MS2 predicts that antifluorite sodium monosulfide in Fm-3m, no. 225 has a C33 of 57.4 GPa, a C44 of 20.4 GPa and a C66 of 20.4 GPa. In the lab, it shows a C44 of 21.3 GPa (antifluorite). revPBE+D3 predicts that GdIr2 in Fd-3m, no. 227 has a length of lattice vector a of 7.499 Å. When GdIr2 (Fd-3m) is measured, a = 7.55 Å (diffraction). revTPSS predicts that MnV2O4 in Fd-3m has an E_f of -2.1 eV per atom. AM05 predicts that hexagonal diiron phosphide has an E_f of -0.6 eV per atom. Experiment gives it a formation enthalpy of -160.3 kJ/mol, or -0.5538 eV/atom (298 K, relative to white phosphorus). vdW-DF2 predicts that Ca3Cr2Si3O12 in Ia-3d has a bulk modulus B0 of 140 GPa. In experiments on it, the bulk modulus is 165.2 GPa (uvarovite). G₀W₀@r²SCAN predicts that Bi2I4O13 in P212121, no. 19 (single point on the r2SCAN geometry) has a calculated energy band gap of 5.0 eV. optB86b-vdW gives dicalcium cuprate in Immm, no. 71 (remark: in its own antiferromagnetic order) a net magnetization of 0.0 μB per atom. BLYP gives defect chalcopyrite CdIn2Te4 in I-4 an E_f of -0.5 eV per atom. HSE06 gives Ba2TiGe2O8 in Cmm2 (remark: of the electrons alone, at long wavelengths) a refractive index of 1.76 and a birefringence of 0.0169. AM05 predicts that NbRh3 in Pm-3m has a volume per atom of 14 Å³/atom. Measurements on it find a volume of 14.34 Å³/atom (diffraction). PBEsol gives iron monoxide in Fm-3m, no. 225 (remark: from a calculation that gave no moduli) a C11 of 283 GPa, a C12 of 149 GPa, a C13 of 147 GPa, a C33 of 292 GPa, a C44 of -11.9 GPa and a C66 of 58.8 GPa. As measured, FeO (Fm-3m) has a C11 of 217 GPa (cubic, single crystal, zero-pressure intercept of linear fit below 4.7 GPa, GHz ultrasonic interferometry), a C12 of 121 GPa (wüstite, single crystal) and a C44 of 46 GPa (wüstite, single crystal). revPBE+D3 predicts that Yb2CdS4 thiospinel has a local spin moment on Yb of 0.48 Bohr magnetons.